{"compound": "MoReB2", "space_group": "#109", "method": "r2SCAN meta-GGA", "V/N [Å3/atom]": 10.1}
{"compound": "LaAu5", "space_group": "#216", "method": "r2SCAN meta-GGA", "V/N [Å3/atom]": 20.4}
{"compound": "CaGa2As2", "space_group": "#166", "method": "r2SCAN+rVV10", "V/N [Å3/atom]": 22.6}
{"compound": "KZn4AsP2", "space_group": "#166", "method": "DFT (PBEsol)", "V/N [Å3/atom]": 20.1}
{"compound": "MgBe2N2", "space_group": "#164", "method": "r2SCAN meta-GGA", "V/N [Å3/atom]": 7.6, "observed": "volume 7.70 Å³/atom (diffraction)"}
{"compound": "LiCaAl2Si2", "space_group": "#194", "method": "DFT (PBEsol)", "V/N [Å3/atom]": 19.8}
{"compound": "ScPd3Ag", "space_group": "#65", "method": "r2SCAN meta-GGA", "V/N [Å3/atom]": 16.0}
{"compound": "BaPt2P2", "space_group": "#123", "method": "r2SCAN meta-GGA", "V/N [Å3/atom]": 20.6}